In2SnF4 (I4/mmm, #139) (using the In2PbF4 cell parameters) was studied in HSE06 hybrid DFT, where its theoretical minimum vertical band gap equals 2.888 eV. Within r2SCAN+SOC, Sn6STe5 (P-3m1, #164) (-4.5% equibiaxial strain in (10-10)) is found to have a mean biaxial stress (tension positive) of -3.450 GPa. Within HSE06 hybrid DFT, β-Cr2P2O7 (remark: not the ground state) is found to have a maximum spin magnetic moment on a single atom of 3.327 Bohr magnetons. Ra4AsP3H4 (R3m, #160) was studied in TM, where its hole eff. mass (directional harmonic avg.) equals 0.336 m0 and its E_mix (ref. RaAsH and RaPH, both R3m) equals 1.966 meV per atom. Pt5Cu (Cmmm, #65) was studied in GGA-PBEsol, where its average volume per atom equals 14.5 Å3/atom. Within HSE06 hybrid DFT, Ti2In (P6_3/mmc, #194) is found to have a D(E) averaged from about 0.2 eV below to about 0.2 eV above EF of 0.621 states/eV per atom. Within HSE06 hybrid DFT, Ru3CuAl2 (P3m1, #156) (using the Ag3CuAl2 cell parameters) is found to have a D(E) averaged from about 0.2 eV below to about 0.2 eV above EF of 0.678 states/eV per atom. Within SCAN, L12 MnPt3 (+2% equibiaxial strain in (111)) is found to have a D(E) averaged from about 0.2 eV below to about 0.2 eV above EF of 0.648 states/eV per atom, a Fermi velocity averaged over the Fermi surface of 4.847 10⁵ m/s, a near-EF spin polarization of 28.21 %, a maximum spin magnetic moment on a single atom of 4.045 Bohr magnetons, an E(ε) − E(0) of 14.90 meV per atom and a mean biaxial stress (tension positive) of 8.030 GPa. As measured, unstrained MnPt3 (Pm-3m) has an ordered moment of 3.6 μB (for Mn).